Hf2Zr3O10 (I4/mmm) by DFT (PBEsol) -> lattice constant a 3.569 Å, lattice constant c 25.24 Å, density 8.164 g/cm³, mean distance to the nearest neighbour 2.182 Å
cubic lanthana (Ia-3, cubic) by SevenNet-l3i5 (machine-learned potential) -> volume 19 Å³ per atom [experiment: volume 18.62 Å³/atom (diffraction)]
cubic STO, biaxially strained by -1% in the (110) plane by DFT (PBE) -> density 5.046 g/cm³, mean distance to the nearest neighbour 2.119 Å, shortest distance from Sr to its first shell of neighbours 2.759 Å, longest distance from Sr to its first shell of neighbours 2.804 Å, strain normal to the (110) plane 0.624 % [experiment: unstrained SrTiO3 (Pm-3m): density 5.12 g/cm³ (293 K)]
trigonal Co2Cu (P-3m1, trigonal), +2% biaxial strain in (0001), no Poisson relaxation by MEAM (force field) -> energy relative to the unstrained cell 11.97 meV/atom, mean in-plane stress, positive in tension 7.961 GPa
hexagonal indium monotelluride (P6_3/mmc, hexagonal), -0.8% strain applied along the [11-20] axis by PBE+D3(BJ) -> lattice constant c 17.61 Å, density 5.704 g/cm³, mean distance to the nearest neighbour 2.821 Å, shortest distance from Te to its first shell of neighbours 2.855 Å, longest distance from Te to its first shell of neighbours 2.859 Å, mean transverse strain 0.196 % [experiment: unstrained InTe (tetragonal, I4/mcm): density 6.29 g/cm³]
orthorhombic NbTa2W3 (Cmmm, orthorhombic), biaxially strained by -1% in the (001) plane by DFT (PBEsol) -> density of states within about 0.2 eV of the Fermi level 0.698 states/eV per atom, energy relative to the unstrained cell 3.617 meV/atom, mean in-plane stress, positive in tension -3.418 GPa
monoclinic AlGa2InO6 (Cm, monoclinic) by DFT (PBE) -> formation energy -1.9 eV per atom
hexagonal Mg10PbZn (P-62m, hexagonal), biaxially strained by +0.75% in the (0001) plane by DFT (PBEsol) -> volume 22 Å³ per atom
orthorhombic CdS2Se2Zn3 (Cmm2, orthorhombic), biaxially strained by +1.6% in the (100) plane by DFT (PBEsol) -> hole mass (harmonic mean over directions) 0.268 m_e, energy relative to the unstrained cell 3.844 meV/atom, mean in-plane stress, positive in tension 1.865 GPa
hexagonal SSeSn (P6_3mc, hexagonal) by vdW-DF-cx -> theoretical band gap 0.4 eV [experiment: SSeSn (alloy, P-3m1): band gap 1.59 eV (nanostructure, diffuse reflectance)]
trigonal Cd4S5TeZn2 (P3m1, trigonal), at a pressure of 1 GPa by DFT (PBE) -> theoretical smallest direct gap 0.282 eV
rhombohedral ordered GaP0.6As0.4 (R3m, rhombohedral) by DFT-LDA -> mean electron effective mass 0.05 electron masses
rhombohedral CHf2N3Ti2 (R-3m, rhombohedral), using the Hf2Zr2CN3 cell parameters by optB88-vdW -> density of states within about 0.2 eV of the Fermi level 0.366 states/eV per atom
rock-salt LiCl (Fm-3m) by rSCAN -> hole mass (harmonic mean over directions) 1.172 m_e
Na2Mg2CS (P4mm) by AM05 -> volume 18 Å³ per atom
orthorhombic MgSSeSn (Pmm2, orthorhombic), using the PbMgSSe cell parameters by r2SCAN meta-GGA -> mean distance to the nearest neighbour 2.610 Å, mean distance from the Sn site to its 4 nearest neighbours 2.870 Å